{"compound": "NbNi2Sn", "space_group": "Fm-3m", "experiment": "volume = 14.58 Å³/atom (diffraction)", "method": "HSE06 hybrid DFT", "volume [A^3/atom]": 14.4}
{"compound": "Ru₂CuAl₃ intermetallic", "space_group": "P2/m, no. 10", "method": "DFT (PBEsol)", "volume [A^3/atom]": 13.0}
{"compound": "InBrI₂", "space_group": "Cm, no. 8", "method": "HSE06+D3", "volume [A^3/atom]": 44.6}
{"compound": "Cu₂TiSTe₂", "space_group": "C2/m, no. 12", "method": "PET-OMat-S (machine-learned potential)", "volume [A^3/atom]": 22.2}
{"compound": "indium gallium zinc oxide (InGaZnO₄)", "space_group": "Imma, no. 74", "method": "DFT-LDA", "volume [A^3/atom]": 11.3}
{"compound": "hafnium tantalum indium carbide (Hf₂TaInC)", "space_group": "P4/mmm, no. 123", "method": "HSE06 hybrid DFT", "volume [A^3/atom]": 17.6}
{"compound": "SbAsO₄", "space_group": "I4₁md, no. 109", "experiment": "SbAsO4 (P21/m): volume = 14.65 Å³/atom (diffraction)", "method": "MS-B86bl", "volume [A^3/atom]": 12.7}
{"compound": "BaSnZnSb2", "space_group": "Cmc21", "method": "HSE06 hybrid DFT", "volume [A^3/atom]": 31.6}
{"compound": "HfAuAl intermetallic", "space_group": "F-43m, no. 216", "method": "DFT (PBEsol)", "remark": "doubtful: two programs disagree under PBEsol", "volume [A^3/atom]": 20.0}
{"compound": "Cs3H2F", "space_group": "Immm", "system": "-0.75% biaxial strain in the (001) plane", "method": "r2SCAN+D3(BJ)", "volume [A^3/atom]": 29.2}
{"compound": "sodium copper fluoride (NaCuF₂)", "space_group": "P6₃/mmc, no. 194", "method": "r2SCAN meta-GGA", "volume [A^3/atom]": 11.4}
{"compound": "InSbS₃", "space_group": "C2/m, no. 12", "method": "r2SCAN+D3(BJ)", "volume [A^3/atom]": 24.3}
{"compound": "La₃In₂Ga intermetallic", "space_group": "P-3m1, no. 164", "system": "ε_[11-20] = -0.75%, uniaxial", "method": "DFT (PBEsol)", "volume [A^3/atom]": 28.2}
{"compound": "CoB", "space_group": "Pnma", "system": "+1.5% biaxial strain in the (010) plane", "experiment": "unstrained CoB (Pnma): volume = 7.86 Å³/atom (diffraction)", "method": "TM", "volume [A^3/atom]": 7.7}
{"compound": "cubic HfO₂", "space_group": "Fm-3m, no. 225", "experiment": "volume = 11.15 Å³/atom (diffraction)", "method": "r2SCAN meta-GGA", "volume [A^3/atom]": 10.8}
{"compound": "powellite (CaMoO₄)", "experiment": "volume = 12.99 Å³/atom (298 K, diffraction)", "method": "PET-OMAD-S (machine-learned potential)", "volume [A^3/atom]": 12.8}